Computed values

## Mo₈Ti₂₄C₂₄N (space group Pm, #6), without spin polarization
r2SCAN results
volume: 11 Å³/atom

## Zn8ScTi7F48 (space group R-3)
r2SCAN0 results
volume: 13 Å³/atom

## Ta₂TiO₆ (space group P-1, #2)
r2SCAN results
volume: 11 Å³/atom

## Ti₄SiN₂ (space group P6₃/mmc, #194)
r2SCAN results
volume: 12 Å³/atom

## Tl2CdTe2 (space group P21/c)
r2SCAN+rVV10 results
volume: 33 Å³/atom

## columbite-type MgV2O6 (space group Pbcn)
HSE06 results
volume: 10 Å³/atom
experiment: MgV2O6 (C2/m): volume 11.28 Å³/atom (diffraction)

## Au₆Sr₂Si₃ (space group P-62m, #189)
r2SCAN results
volume: 21 Å³/atom

## V₆SiSb (space group Pm-3, #200)
r2SCAN results
volume: 14 Å³/atom

## Pb₂₀O₁₉ (space group P-4, #81), without spin polarization
r2SCAN results
volume: 21 Å³/atom

## IrNiSi (space group F-43m, #216)
r2SCAN results
volume: 13 Å³/atom

## Ga₃NiZr₂ (space group Cm, #8)
r2SCAN results
volume: 17 Å³/atom

## CuIrZr₄ (space group I422, #97)
r2SCAN results
volume: 19 Å³/atom

## CoNa₃O₃ (space group P-1, #2)
r2SCAN+U results
volume: 14 Å³/atom
experiment: volume 13.78 Å³/atom (diffraction)

## GaPb4 (space group I4/m)
r2SCAN results
volume: 29 Å³/atom

## Ni₄La₃P₄ (space group Immm, #71)
r2SCAN+rVV10 results
volume: 17 Å³/atom

## BaCdCl4 (space group I41/a)
r2SCAN+rVV10 results
volume: 29 Å³/atom

## Y2Ga3Si (space group Pmm2)
r2SCAN results
volume: 20 Å³/atom

## orthorhombic VTmO₃
r2SCAN results
volume: 11 Å³/atom

## PbHf₂B (space group P6₃/mmc, #194)
r2SCAN results
volume: 19 Å³/atom

## V₁₆SnSi₇O₅₆ (space group R-3, #148)
r2SCAN results
volume: 14 Å³/atom

## Th2AsON (space group P3m1)
r2SCAN results
volume: 20 Å³/atom

## Sn₂SrO₃ (space group Pcca, #54)
r2SCAN+rVV10 results
volume: 22 Å³/atom

## Ni₂Ba₂Si (space group R-3m, #166)
r2SCAN+rVV10 results
volume: 27 Å³/atom

## Ba₂₄Nb₁₅O₆₄As (space group R3m, #160), without spin polarization
r2SCAN results
volume: 17 Å³/atom

## PbTm2S4 (space group Pnma)
r2SCAN results
volume: 24 Å³/atom

## AlEu₂Li (space group P4/mmm, #123)
r2SCAN+rVV10 results
volume: 29 Å³/atom

## Al₂Ni₃Ca (space group Cmmm, #65)
r2SCAN results
volume: 15 Å³/atom

## Ni₃Sc₂Ge₅ (space group Ibam, #72), without spin polarization
r2SCAN results
volume: 15 Å³/atom

## Ga₂Ru (space group Fm-3m, #225)
r2SCAN+rVV10 results
volume: 16 Å³/atom

## Ni₅GeAs (space group P4/mmm, #123)
r2SCAN results
volume: 12 Å³/atom

## MgB2C2 (space group Cmce)
r2SCAN+rVV10 results
volume: 9 Å³/atom

## Cr₂NdSi₂C (space group P4/mmm, #123)
r2SCAN results
volume: 15 Å³/atom